{"formula": "LaSnSbO6", "sg": "P312", "xc": "HSE", "E_form [eV atom⁻¹]": -2.20}
{"formula": "YAlCO", "sg": "R-3m", "xc": "HSE", "E_form [eV atom⁻¹]": -1.75}
{"formula": "TiSn3O8", "sg": "Immm", "xc": "r²SCAN+rVV10", "E_form [eV atom⁻¹]": -2.28}
{"formula": "PaV3O6", "sg": "R3", "xc": "r²SCAN+U", "E_form [eV atom⁻¹]": -2.85}
{"formula": "CaAlSiO4F", "sg": "C2/c", "xc": "r²SCAN0", "E_form [eV atom⁻¹]": -3.51, "experiment": "formation enthalpy = -2733 kJ/mol (298.15 K, thermodynamic retrieval using the calorimetric entropy)"}
{"formula": "Ba4PdO6", "sg": "R-3c", "xc": "r²SCAN", "E_form [eV atom⁻¹]": -2.32}
{"formula": "2H-CuAlO2", "sg": "P63/mmc", "xc": "HSE", "E_form [eV atom⁻¹]": -2.19}
{"formula": "Ba2CaWO6 (barium calcium tungstate)", "sg": "I4/m", "xc": "r²SCAN+rVV10", "E_form [eV atom⁻¹]": -3.14}
{"formula": "perovskite CaRhO3", "xc": "r²SCAN", "E_form [eV atom⁻¹]": -1.89}
{"formula": "HgZn2Se3", "sg": "Cc", "xc": "r²SCANh", "E_form [eV atom⁻¹]": -0.69}
{"formula": "La4OsSi", "sg": "P21/m", "xc": "r²SCAN", "E_form [eV atom⁻¹]": -0.39}
{"formula": "Sc5Ga2Bi2", "sg": "Cmce", "xc": "r²SCAN+rVV10", "E_form [eV atom⁻¹]": -0.79}
{"formula": "Ge(OH)Cl", "sg": "C2/m", "xc": "r²SCAN+rVV10", "E_form [eV atom⁻¹]": -1.03}
{"formula": "Nd3Rh3Si", "sg": "Cmcm", "xc": "r²SCAN", "E_form [eV atom⁻¹]": -0.83}
{"formula": "AlV3O9", "sg": "C2/c", "xc": "r²SCAN+U", "E_form [eV atom⁻¹]": -2.52}
{"formula": "In2SnO5", "sg": "I41/amd", "xc": "r²SCAN", "E_form [eV atom⁻¹]": -1.66}
{"formula": "CuCdGaS3", "sg": "C2221", "xc": "r²SCAN+rVV10", "E_form [eV atom⁻¹]": -0.71}
{"formula": "Li3LuI6", "sg": "C2", "xc": "r²SCAN", "E_form [eV atom⁻¹]": -1.44}
{"formula": "ZnGeAsP", "sg": "Cc", "xc": "HSE", "E_form [eV atom⁻¹]": -0.25}
{"formula": "Sc5GeSe5", "sg": "C2/m", "xc": "r²SCAN", "E_form [eV atom⁻¹]": -1.79}
{"formula": "LaVO4 (lanthanum vanadate)", "sg": "I41/a", "xc": "r²SCAN+rVV10", "E_form [eV atom⁻¹]": -3.31}
{"formula": "La2CuAg", "sg": "Amm2", "xc": "r²SCAN", "E_form [eV atom⁻¹]": -0.18}
{"formula": "KGaH4 (potassium gallium hydride)", "sg": "Pnma", "xc": "r²SCAN", "E_form [eV atom⁻¹]": -0.26}
{"formula": "CaPb6Sn2", "sg": "Immm", "xc": "r²SCAN", "E_form [eV atom⁻¹]": -0.07}
{"formula": "D019 ZrNi3", "sg": "P63/mmc", "xc": "r²SCAN", "E_form [eV atom⁻¹]": -0.44}
{"formula": "CuMg2IrO6", "sg": "R3", "xc": "r²SCAN", "E_form [eV atom⁻¹]": -1.60}
{"formula": "ordered CaSe0.75S0.25", "sg": "R3m", "xc": "r²SCAN+rVV10", "E_form [eV atom⁻¹]": -2.02}
{"formula": "NdCdSn", "sg": "I4/mmm", "xc": "r²SCAN", "E_form [eV atom⁻¹]": -0.65}
{"formula": "MnCoGa", "sg": "I4mm", "xc": "r²SCAN", "E_form [eV atom⁻¹]": -0.25}
{"formula": "Rh2UO6", "sg": "P42/mnm", "xc": "HSE", "E_form [eV atom⁻¹]": -1.98}
{"formula": "BaZrN2", "sg": "P4/nmm", "xc": "r²SCAN", "E_form [eV atom⁻¹]": -1.51}
{"formula": "KCaF3", "sg": "Pnma", "xc": "r²SCAN", "E_form [eV atom⁻¹]": -3.73}